Computed values

Crystal, Space group, System, Method, Remark, Result, measured
fcc nickel, -, "(111) facet, 4.1 Å film", PET-OMat-S (machine-learned potential), -, γ_surf 2.0 J m⁻², Ni (Fm-3m): mean surface energy 2.28 J/m² (solid-vapor surface)
ordered YTa0.5Nb0.5O4, "C2, #5", -, HSE06@PBE, -, calculated largest gap near EF 5.645 eV; calculated E_gap (HOMO-LUMO) 5.645 eV, -
ordered ScAl0.5Ga0.5O3, "R3, #146", "substitutional La impurity at the Sc site (La_Sc) (site 2 of 2), 1 in 8", hybrid DFT (HSE06), -, calculated largest gap near EF 6.231 eV; calculated E_gap (HOMO-LUMO) 6.231 eV, -
bunsenite (nickel(II) oxide), -, -, DFT (PBE), not the ground state, D(E) averaged from about 0.2 eV below to about 0.2 eV above EF 0.561 states/eV per atom; average electron speed at the Fermi level 2.885 10⁵ m/s; DOS spin polarization near EF 8.42 %; maximum atom-resolved spin moment 1.451 Bohr magnetons, "ordered moment 1.81 μB (for Ni, neutron diffraction)"
Pt6GeGa2, "P-6, #174", -, optB88-vdW, -, calculated bandgap energy 0.0 eV, -
vacancy-ordered double perovskite cesium tin(IV) chloride, -, "neutral Cs vacancy (V_Cs), 36-atom cell", DFT (PBE), -, maximum atom-resolved spin moment 0.036 Bohr magnetons, -
Ni2SiO4, Fd-3m, "Sn substituting for Si, 1 in 4", DFT (PBEsol), -, net magnetic moment of the simulation cell (spin only) 16 Bohr magnetons; maximum atom-resolved spin moment 1.547 Bohr magnetons, -
Sc5GaN6, C2/m, "Mg substituting for Sc (site 1 of 3), 1 in 10", DFT (r2SCAN), doubtful: it includes the strain energy of another functional's geometry, ΔE_sub 3.6 eV, -
Li3Cd, "Fm-3m, #225", "(110) facet, 9.3 Å film", DFT (PBE), -, WF 3.3 eV, -
BiSbSeTe2, "Cm, #8", "(010) facet, 6.4 Å film", DFT (PBE), -, mean nearest-neighbour (NN) spacing 2.819 Å; vertical distance between the film's topmost and bottommost nuclei 6.945 Å; shortest interatomic contact 2.591 Å, -
ordered Al0.25Ga0.75N, "P3m1, #156", "substitutional C impurity at the N site (C_N) (site 4 of 4), 1 in 16", SevenNet-l3i5 (machine-learned potential), -, ΔE_sub 2.8 eV, -
La2OS2, "P21/c, #14", -, PBEsol+D3(BJ), doubtful: it includes the strain energy of another functional's geometry, formation enthalpy -2.8 eV per atom, -
L12 Ni3Fe, "Pm-3m, #221", "(111) facet, 6.0 Å film", DFT (PBE), -, net spin moment 1.2 μB/atom, -
ThGa2, "I41/amd, #141", "substitutional Ge impurity at the Ga site (Ge_Ga), under +1.6% of biaxial strain in the (001) plane, 1 in 20", PET-OMat-S (machine-learned potential), -, ΔE_sub 0.2 eV, -
LiMgAs, "F-43m, #216", -, DFT (PBEsol), -, maximum zone-centre vibrational frequency of the computational cell 406.8 cm-1, -
ordered Hf0.5Zr0.5SeTe, "P-3m1, #164", "neutral Se vacancy (V_Se), 24-atom cell", r2SCAN+D3(BJ), -, D(E) averaged from about 0.4 eV below to about 0.4 eV above EF 0.453 states/eV per atom, -
Ti2Cu, "I4/mmm, #139", "(100) facet, 4.3 Å film", DFT (PBEsol), -, D(E) averaged from about 0.2 eV below to about 0.2 eV above EF 1.571 states/eV per atom, -
galena (lead(II) sulfide), "Fm-3m, #225", "(110) facet, 12.5 Å film", DFT (PBEsol), -, mean nearest-neighbour (NN) spacing 2.745 Å; vertical distance between the film's topmost and bottommost nuclei 10.50 Å; shortest interatomic contact 2.728 Å, -
CdTeMoO6, "P-421m, #113", "2D slab, 2 layers", SCAN, -, E_vac − E_VBM 8.3 eV, -
FeCo3, "Pm-3m, #221", "(111) facet, 6.0 Å film", DFT (r2SCAN), -, net spin moment 2.1 μB/atom, -
Ga2Al2N3P, P3m1, -, DFT (PBE), -, lowest ω_opt(Γ) (< 0 if imaginary) 76.78 cm-1, -
ZrMoP, "P-62m, #189", "(10-10) facet, 11.9 Å film", DFT (PBEsol), -, γ_surf 2.5 J m⁻², -
TaMoN2, P-3m1, -, DFT (PBE), -, a 5.793 Å; lattice parameter c 5.775 Å, -
ordered In0.75Al0.25P0.75Sb0.125As0.125, "Cm, #8", -, PET-MAD-S 1.6 (machine-learned potential), -, formation enthalpy -0.4 eV per atom, -
eta-AuSn4, "Ccce, #68", -, DFT (r2SCAN), -, atomic volume 25 Å3/atom, AuSn4 (Aea2): volume 24.84 Å³/atom (diffraction)
ordered Ga0.8Al0.2P, "Cm, #8", "substitutional Si impurity at the P site (Si_P) (site 4 of 5), 1 in 15", SCAN, -, calculated largest gap near EF 1.527 eV; calculated E_gap (HOMO-LUMO) 0.000 eV, -
ordered ZnSn0.5Ge0.5O3, "R3, #146", "neutral Sn vacancy (V_Sn), 40-atom cell, from the pure elements", DFT (LDA), doubtful: it includes the strain energy of another functional's geometry, formation enthalpy 9.4 eV, -
Ba4Zr2SnPbO12, "I4/mmm, #139", -, MACE-MPA-0 (machine-learned potential), -, bulk elastic modulus 131 GPa, -
dhcp cobalt, -, "(0001) facet, 4.0 Å film", DFT (PBE), -, WF 5.0 eV, "Co (hcp, P63/mmc): work function 5.1 eV ((0001) face, 300 K, photoemission)"
InGaAlP3, Cm, "(010) surface, 6.0 Å film", LAK, -, E_vac − E_VBM 5.8 eV, -
AgCoAl, "I4mm, #107", "(100) facet, 8.7 Å film", DFT (r2SCAN), -, WF 4.0 eV, -
fcc rhodium metal, -, "(111) facet, 10.9 Å film", rSCAN, doubtful: it includes the strain energy of another functional's geometry, γ_surf 2.2 J m⁻², -